DFT results

With PBEsol, we obtain for orthorhombic Ir2FeCr [Pmmm] ((001) in-plane biaxial strain of +2%) (remark: doubtful) an a-axis length of 2.703 Å, a unit cell dimension b of 3.680 Å, a unit cell dimension c of 5.268 Å, a crystal density of 15.60 g cm⁻³, a mean nearest-neighbor separation of 2.633 Å and a minimum first-shell distance around Cr of 2.634 Å.

With RPA@r2SCAN, we obtain for rhombohedral HfSeHBr [R3m] an enthalpy of formation of -1.24 eV per atom.

Calculations on C11b Cr2Al [I4/mmm] (+1% uniaxial strain along [100]) with PET-MAD-S 1.6 (machine-learned potential) yield a mean atomic volume of 12.4 Å³/atom.

Calculations on monoclinic BiKSTe [P21/m] with HSE06 yield a crystal density of 5.292 g cm⁻³ and a mean nearest-neighbor separation of 2.957 Å.

Calculations on orthorhombic C6H10N2O4 [Ibam] (at p = 3 GPa) with HSE06+D3(BJ) yield a lowest zone-center optical phonon frequency (negative if imaginary) of 81.07 1/cm.

With HSE06, we obtain for orthorhombic SnK2As2 [Ibam] (under uniaxial strain of +1.6% in the [010] direction) a mean atomic volume of 34.4 Å³/atom.

With SCAN, we obtain for trigonal ordered Al0.5Ga0.5N [P3m1] (uniaxial ε_[0001] = +2.4%, ε⊥ = 0) an electron effective mass m* of 0.23 m0.

With EAM (force field), we obtain for orthorhombic PbPt6Ta [Amm2] ((100) in-plane biaxial strain of -0.5%) (remark: doubtful: it relaxed to a cell whose proportions differ from the given one's by over 8%) a mean in-plane normal stress in the tension-positive convention of -0.242 GPa.

With PBEsol, we obtain for tetragonal Fe2Y3B2N3 [I4/mmm] (ferromagnetically ordered) an a-axis length of 3.412 Å, a unit cell dimension c of 20.28 Å, a crystal density of 6.217 g cm⁻³ and a mean nearest-neighbor separation of 1.976 Å.

Calculations on rhombohedral PbZnRh4Sc2 [R-3m] with r2SCAN yield a mean atomic volume of 15.9 Å³/atom.

Calculations on monoclinic NbInO4 [P2/c] (under uniaxial strain of +0.5% in the [010] direction) with GW (G0W0@HSE06) yield a theoretical energy gap of 5.23 eV.

With GW (G0W0@r2SCAN), we obtain for triclinic ordered HgTe0.5S0.5 [P1] (under uniaxial strain of +2.4% in the [100] direction) a theoretical minimum direct energy gap of 1.499 eV.

With rev-vdW-DF2, we obtain for rhombohedral TaBaP2 [R-3m] a density of electronic states g(E) within roughly 0.2 eV on either side of the Fermi level of 0.604 states/eV per atom and a Fermi-surface average of vF of 4.091 10⁵ m/s.

With HSE06, we obtain for beta-NaFeO2-type MgSiN2 a strong optical absorption onset E_onset at 10 μm⁻¹ of 6.779 eV, a reflectance at 589 nm of 10.48 %, a refractive index at a wavelength of 589 nm of 1.958, an extinction coefficient k at 589 nm of 0.000, a refractive index at a wavelength of 193 nm of 2.495 and an extinction coefficient k at 193 nm of 0.070.

With r2SCAN, we obtain for trigonal BaGe4O9 [P321] ((11-20) in-plane biaxial strain of +1.6%) a lowest zone-center optical phonon frequency (negative if imaginary) of 48.87 1/cm, an orientationally averaged electronic relative permittivity εr,∞ of 3.235 and a directionally averaged long-wavelength refractive index of 1.799. Measurements on unstrained BaGe4O9 (P321) find a refractive index of 1.783 (at 589 nm, along c, polarizing microscope).

Calculations on triclinic C16H22Br6F2N2Si [P-1] with LDA (remark: without LO-TO splitting) yield a highest optical phonon frequency at Γ of 3108 1/cm.

With LDA, we obtain for Cs2ScI5 [P4/mmm] a theoretical minimum direct energy gap of 1.925 eV.

With SevenNet-0 (machine-learned potential), we obtain for SbGaBr6 [R-3] a B0 of 13 GPa.

Calculations on rhombohedral FeRu2LaO6 [R3] with PBEsol yield a density of electronic states g(E) within roughly 0.2 eV on either side of the Fermi level of 0.539 states/eV per atom, a spin polarization near the Fermi level of 68.65 % and a maximum local spin moment of 3.602 Bohr magnetons.

Calculations on tetragonal SnCuSb2 [I-42d] with LAK yield a theoretical energy gap of 0.00 eV.

With HSE06+D3(BJ), we obtain for SbSe2 [C2/m] (started as C2/m) a theoretical minimum direct energy gap of 1.318 eV.

Calculations on monoclinic GaCuY [C2/m] with PBEsol yield a lowest zone-center optical phonon frequency (negative if imaginary) of 80.91 1/cm.

Calculations on orthorhombic Cu12Al3Ti [Fmm2] (under uniaxial strain of -0.5% in the [100] direction) with r2SCAN yield a density of electronic states g(E) within roughly 0.4 eV on either side of the Fermi level of 0.292 states/eV per atom, an energy relative to the unstrained structure of 0.259 meV/atom and a σ (uniaxial, tension positive) of -1.204 GPa.

With PET-OMat-S (machine-learned potential), we obtain for tetragonal MoGd2O2 [I4/mmm] a single-crystal elastic constant C44 of 24.57 GPa, a ν_VRH of 0.206, a longitudinal sound velocity vl (polycrystalline) of 3.382 km s⁻¹, a shear sound speed (polycrystalline) of 2.058 km s⁻¹ and an elastic Debye temperature θD of 242.0 K.